Calculated properties

tetragonal ordered In0.5Al0.5P (P-4m2), -0.5% [110] uniaxial strain by MS2 -> average volume per atom 22.8 Å³/atom
TiSi5N8 (Pm) by HSE06 -> calculated VBM–CBM gap 3.40 eV
Sc2Se3 (Pnma), +1% biaxial strain in the (100) plane by r²SCAN -> a 10.51 Å, unit-cell edge length b 3.824 Å, lattice parameter c 10.74 Å, ρ_calc 5.029 g/cm3, ⟨d_NN⟩ 2.761 Å, smallest first-neighbour distance of scandium 2.749 Å [experiment: unstrained Sc2Se3 (Sc2S3 type, orthorhombic, Fddd): density 4.55 g/cm³ (298 K)]
InGa3Se4 (P3m1), on the lattice of InGa3S4 by r²SCAN -> electron band mass 0.39 m_e
orthorhombic ordered AlP0.8As0.2 (Imm2), -3% [100] uniaxial strain by GGA-PBEsol (remark: without LO-TO splitting) -> highest optical phonon frequency at Γ 449 1/cm
Ba2PbTi3O9 (P-3m1) by r²SCAN -> average volume per atom 12.6 Å³/atom
monoclinic ordered Ge0.4Si0.6 (C2/m) by GGA-PBEsol -> smallest first-neighbour distance of silicon 2.353 Å, maximum first-shell Si–neighbour separation r_max 2.409 Å
monoclinic SrZn2N2 (P2/m) by r²SCAN -> a 4.073 Å, unit-cell edge length b 3.398 Å, lattice parameter c 5.606 Å, ρ_calc 5.510 g/cm3, ⟨d_NN⟩ 2.094 Å, lattice parameter β (conventional cell) 106.9 deg
rhombohedral Ni2Cu3Al2 (R3m) by EAM (force field) (remark: doubtful: it relaxed to a cell whose proportions differ from the given one's by over 8%) -> Hill-averaged shear modulus G_H 25.74 GPa, Young's modulus E in the Hill approximation 68.98 GPa, elastic tensor component C11 115.2 GPa, elastic tensor component C12 52.59 GPa, elastic tensor component C13 41.89 GPa, elastic tensor component C33 145.1 GPa
gallium phosphide (GaP) by GGA-PBEsol (remark: without LO-TO splitting) -> highest optical phonon frequency at Γ 357 1/cm [experiment: highest zone-centre phonon 367.3 cm⁻¹ (zinc blende, 300 K, Raman scattering)]
GeSi3O8 (P321), P321 order with 12% unlike pairs by MACE-MPA-0 (machine-learned potential) -> average volume per atom 16.8 Å³/atom
BaSrHf2O6 (P4/mmm), +2% uniaxial strain along [001] by GGA-PBE -> calculated VBM–CBM gap 3.54 eV
trigonal VReSTe3 (P3m1), 3 GPa by rVV10 -> N(E) within ~0.2 eV of E_F 0.904 states/eV per atom
monoclinic ordered Zr0.5Ti0.5Ta2Si6 (P2), lattice fixed to that of ZrTiV4Si12 by r²SCAN -> ⟨d_NN⟩ 2.496 Å, mean distance between the tantalum site and the 10 closest atoms 2.634 Å
YI3 (P-31m) by PBE+D3(BJ) -> average volume per atom 41.2 Å³/atom [experiment: YI3 (R-3): volume 42.23 Å³/atom (293 K, diffraction)]
Ga4TeSe3 (P3m1) by PET-OMAD-S+D3(BJ) (machine-learned potential) -> formation enthalpy -0.43 eV atom⁻¹
tetragonal ordered Sn0.25Ge0.25Si0.5O2 (I-4m2) by HSE06 -> calculated smallest valence-to-conduction band gap at the same k-point 3.482 eV
cubic carbon (C) (Fd-3m) by GGA-PBEsol -> a 3.559 Å, ρ_calc 3.541 g/cm3, ⟨d_NN⟩ 1.541 Å, smallest first-neighbour distance of carbon 1.541 Å, maximum first-shell C–neighbour separation r_max 1.541 Å [experiment: a = 3.567 Å (diamond, 298 K, natural specimen, X-ray diffraction), density 3515 kg/m³ (diamond, CVD diamond)]
trigonal GaAl2AsSb2 (P3m1) by LDA -> formation enthalpy -0.22 eV atom⁻¹
YLuO3 (P3m1), -3% biaxial strain in the (0001) plane by CHGNet 0.3.0 (machine-learned potential) -> total energy per atom referenced to zero strain 19.36 meV/atom, ⟨σ_∥⟩ (tension positive) -8.101 GPa
tetragonal Au2WS4 (P-42m), +1.5% [110] uniaxial strain by PBE+D3(BJ) -> lowest Γ-point phonon frequency excluding acoustic modes (imaginary reported as negative) 35.91 1/cm
trigonal Na2BaMgP2O8 (P-3), -0.75% (0001) biaxial strain by GGA-PBE -> a 5.312 Å, lattice parameter c 7.108 Å, ρ_calc 3.800 g/cm3, ⟨d_NN⟩ 1.799 Å, smallest first-neighbour distance of oxygen 1.539 Å, maximum first-shell O–neighbour separation r_max 1.559 Å [experiment: unstrained Na2BaMgP2O8 (P-3): a = 5.304, c = 6.992 Å (diffraction)]
tetragonal CaRu2P2 (I4/mmm) by GGA-PBEsol -> product of resistivity and electron mean free path along the c direction 13.32 10⁻¹⁶ Ω m²
Al3C2F (P-4m2) by PET-OMat-S (machine-learned potential) -> average volume per atom 10.9 Å³/atom
cubic cesium sodium yttrium chloride (Cs2NaYCl6) (Fm-3m) by GGA-PBEsol (remark: without LO-TO splitting) -> highest optical phonon frequency at Γ 286 1/cm [experiment: highest zone-centre phonon 285 cm⁻¹ (Raman spectroscopy)]
spinel MgRh2O4 (Fd-3m) by GGA-PBE -> average volume per atom 11.4 Å³/atom [experiment: volume 11.08 Å³/atom (diffraction)]
MgB2Br8 (P-3m1), at 8 GPa by PBEsol+D3 -> calculated smallest valence-to-conduction band gap at the same k-point 1.512 eV
α-LiFeO2-type lithium indium oxide, +2.4% (100) biaxial strain by GGA-PBEsol -> lattice parameter c 9.491 Å, ρ_calc 5.693 g/cm3, ⟨d_NN⟩ 2.145 Å, smallest first-neighbour distance of oxygen 2.142 Å, maximum first-shell O–neighbour separation r_max 2.736 Å, lattice strain perpendicular to the (100) planes -1.972 % [experiment: unstrained LiInO2 (I41/amd): a = 4.312, c = 9.342 Å (single crystal, diffraction)]
hexagonal Hf3C2 (P63/mmc), 6 GPa by r²SCAN -> N(E) within ~0.2 eV of E_F 0.232 states/eV per atom
orthorhombic SnSi2Ge3 (Imm2), -2.4% (001) biaxial strain by GGA-PBE -> total energy per atom referenced to zero strain 11.06 meV/atom, ⟨σ_∥⟩ (tension positive) -3.130 GPa
tetragonal Ca2ZnP2 (I4/mmm) by r²SCAN -> calculated smallest valence-to-conduction band gap at the same k-point 1.459 eV
monoclinic Pt7NiGe4Si4 (Pm), +1.5% (001) biaxial strain by GGA-PBE -> N(E) within ~0.4 eV of E_F 0.287 states/eV per atom, total energy per atom referenced to zero strain 4.507 meV/atom, ⟨σ_∥⟩ (tension positive) 3.053 GPa